Simulation summary

Al1 Fe6 Ge1 (space group P4/mmm) by r2SCAN (remark: without LO-TO splitting) => highest optical phonon frequency at Γ 359 cm⁻¹
Cs1 Cu1 Se4 Sm2 (space group Cmcm) by r²SCAN+rVV10 (remark: without LO-TO splitting) => highest optical phonon frequency at Γ 205 cm⁻¹
La4 N2 S1 Te2 (space group C2/m) by r²SCAN+rVV10 (remark: without LO-TO splitting) => highest optical phonon frequency at Γ 545 cm⁻¹
stillwellite-type CaBPO$_{5}$ by r2SCAN (remark: has imaginary modes; without LO-TO splitting) => highest optical phonon frequency at Γ 1225 cm⁻¹; vs experimental value: highest zone-centre phonon 1230 cm⁻¹ (powder, FTIR absorption)
MgRhF6 (space group P312) by r2SCAN (remark: without LO-TO splitting) => highest optical phonon frequency at Γ 614 cm⁻¹
Ba3 Cu2 O9 Ru1 (space group P-3m1) by r2SCAN (remark: without LO-TO splitting) => highest optical phonon frequency at Γ 601 cm⁻¹
RbSr(CO3)F (space group P-6m2) by r2SCAN (remark: without LO-TO splitting) => highest optical phonon frequency at Γ 1445 cm⁻¹
YFe3 (space group P63/mmc) by r2SCAN (remark: without LO-TO splitting) => highest optical phonon frequency at Γ 284 cm⁻¹
K1 Na1 O4 S1 (space group P3m1) by r2SCAN (remark: has imaginary modes; without LO-TO splitting) => highest optical phonon frequency at Γ 1212 cm⁻¹
Cu16 Mg6 Si7 (space group Fm-3m) by r2SCAN (remark: without LO-TO splitting) => highest optical phonon frequency at Γ 410 cm⁻¹
Ba1 Ga2 S2 Se2 (space group Cccm) by r²SCAN+rVV10 (remark: without LO-TO splitting) => highest optical phonon frequency at Γ 371 cm⁻¹
Al1 In1 O2 (space group R-3m) by r2SCAN (remark: without LO-TO splitting) => highest optical phonon frequency at Γ 685 cm⁻¹